First-principles data

SrHfS3 (No. 26) by hybrid DFT (HSE06) → computed band gap 1.72 eV
TlAsF4 (No. 5) by hybrid DFT (HSE06) → computed band gap 5.69 eV
InAl4S7 (No. 31) by DFT (r2SCAN) → computed band gap 1.02 eV
RbHg2VBr8 (P-1) by hybrid DFT (HSE06) → computed band gap 2.50 eV
Sc7InS5 (No. 63) by hybrid DFT (HSE06) → computed band gap 0.00 eV
YHfCu10 (Pmmm) by DFT (r2SCAN) → computed band gap 0.00 eV
In3AsP2 (No. 9) by GW (G0W0 from r2SCAN) → computed band gap 1.04 eV
LaMoO4 (No. 15) by hybrid DFT (HSE06) → computed band gap 1.44 eV
SrSnBi2 (No. 123) by hybrid DFT (HSE06) → computed band gap 0.00 eV
KNaWS4 (No. 11) by hybrid DFT (HSE06) → computed band gap 2.56 eV
AgGa5Se8 (No. 111) by hybrid DFT (HSE06) → computed band gap 1.48 eV
Pb5ZnGa6S15 (No. 40) by DFT (r2SCAN) → computed band gap 2.69 eV; vs experiment: band gap = 2.32 eV (orthorhombic)
RbCaNdCl6 (No. 163) by hybrid DFT (HSE06) (remark: 4f levels left out) → computed band gap 6.59 eV
Na3MoBr7 (Cm) by hybrid DFT (HSE06) → computed band gap 1.45 eV
Ba4TbSbO8 (No. 65) by hybrid DFT (HSE06) (remark: 4f levels left out) → computed band gap 4.62 eV
LiScF4 (No. 88) by hybrid DFT (HSE06) → computed band gap 8.84 eV
CsRbHfCl6 (No. 163) by r2SCAN+rVV10 → computed band gap 4.72 eV
Li2ZrSn3S6 (No. 12) by hybrid DFT (HSE06) → computed band gap 1.28 eV
Ag3SBr (No. 63) by hybrid DFT (HSE06) → computed band gap 1.36 eV; vs experiment: Ag3SBr (cubic anti-perovskite, Pm-3m): band gap = 0.97 eV (film, photothermal deflection spectroscopy)
Na3Y2InO6 (No. 12) by hybrid DFT (HSE06) → computed band gap 4.76 eV
La3CuO2Se3 (No. 62) by hybrid DFT (HSE06) → computed band gap 1.53 eV
SrPt2Al4 (No. 62) by DFT (r2SCAN) → computed band gap 0.00 eV
C20H14SSe (No. 2) by hybrid DFT (HSE06) → computed band gap 4.51 eV
Bi4B6O15 (C2/c) by hybrid DFT (HSE06) → computed band gap 4.62 eV
CsAu (No. 63) by hybrid DFT (HSE06) → computed band gap 0.36 eV; vs experiment: CsAu (CsCl type, Pm-3m): optical gap = 2.6 eV (298 K)
PtSc6Se3S2 (No. 12) by hybrid DFT (HSE06) → computed band gap 0.00 eV
CaPuO2Br (P21/m) by hybrid DFT (HSE06) → computed band gap 2.57 eV
AuSiTe (No. 12) by hybrid DFT (HSE06) → computed band gap 0.00 eV
CsCo2SbBr8 (No. 148) by hybrid DFT (HSE06) → computed band gap 3.27 eV
Cu2MnBr8 (No. 2) by hybrid DFT (HSE06) → computed band gap 1.50 eV
Ba2DyNpO6 (No. 12) by DFT (r2SCAN) (remark: 4f levels left out) → computed band gap 1.09 eV
SrZn2Bi2 (No. 139) by r2SCAN+rVV10 → computed band gap 0.00 eV